K2CdGeTe4 (I-42m) was studied in MACE-MPA-0 (machine-learned potential), where its lowest Γ-point phonon frequency excluding acoustic modes (imaginary reported as negative) equals 34.41 1/cm.
Within r²SCAN, CaInVF6 (P312) is found to have an average volume per atom of 18 A^3/atom.
MgCo2B2 (I4/mmm) was studied in TM, where its ΔE_f equals -0.3 eV per atom.
D0a MoNi3 ((010) plane strained biaxially by +1.2%) was studied in PET-OMat-S (machine-learned potential), where its average volume per atom equals 12 A^3/atom. In experiments on unstrained MoNi3 (Pmmn), the volume is 11.90 Å³/atom (diffraction).
Sc3GaSe3S3 (R3) was studied in PBE0, where its calculated bandgap energy equals 2.4 eV.
V6PdSn (P3) was studied in r²SCAN, where its average volume per atom equals 14 A^3/atom.
Within vdW-DF, MnPtCu2 (P4/mmm) is found to have a density of states within about 0.2 eV of the Fermi energy of 0.343 states/eV per atom, an average Fermi velocity of 5.067 10⁵ m/s, a spin polarisation of the electronic states near the Fermi level of -38.70 % and a max. atomic spin moment m_s of 3.987 μB.
Within BEEF-vdW, Pb4Fe3O8I (P4/mmm) (under an applied pressure of 3 GPa) is found to have a magnetic moment per atom of 0.7 μB per atom.
COSe (R3m) was studied in r²SCAN+D3(BJ), where its calculated direct gap E_g,dir equals 4.498 eV.
Within r²SCAN, Cd2Hg3S2Te3 (Imm2) (at 6 GPa) is found to have a lattice parameter a of 4.029 Å, a b-axis lattice constant of 5.692 Å, a length of lattice vector c of 20.41 Å, a theoretical density of 9.038 g/cm3 and a mean nearest-neighbour distance of 2.770 Å.
ScTiAg4 (P4/mmm) (at the lattice parameters of ScTiCu4) was studied in PBEsol+DMFT, where its calculated bandgap energy equals 0.0 eV.
In5AlP4Sb2 (Cm) was studied in PET-OMAD-S (machine-learned potential), where its bulk elastic modulus equals 56 GPa.
cubic aluminium arsenide (-3% biaxial (001) strain at constant perpendicular cell length) was studied in GFN1-xTB (tight binding), where its strain energy per atom equals 19.74 meV atom⁻¹ and its avg. in-plane stress (+ = tension) equals -5.226 GPa.
TaPtSi (F-43m) was studied in r²SCAN, where its theoretical density equals 12.59 g/cm3, its mean nearest-neighbour distance equals 2.587 Å, its lattice parameter a equals 5.974 Å and its minimum distance from Pt to any other atom equals 2.587 Å.
Within r²SCAN, Rh3Co4Ru (Cm) is found to have a magnetic moment per atom of 1.5 μB per atom.
fergusonite LuNbO4 (C2/c) was studied in r²SCAN-L, where its calculated bandgap energy equals 3.7 eV.